Computed values

Within DFT (PBEsol), SnSiO4 in I-4 is found to have a computed energy gap of 3.29 eV.
When Mo0.5W0.5Se2 (monolayer, P63/mmc) is measured, the optical gap is 1.57 eV (monolayer, 300 K, photoluminescence). Within HSE06 hybrid DFT, a freestanding sheet of tungsten molybdenum selenide (WMoSe4) in Pmmn (2 layers) is found to have a computed energy gap of 1.72 eV.
Ga2AlP2As in P3m1 was studied in PBEsol+D3, where its computed energy gap equals 1.14 eV.
The (11-20) facet of tungsten molybdenum nitride (W2MoN3) in P-6m2 (5.7 Å film) was studied in DFT (PBEsol), where its computed energy gap equals 0.00 eV.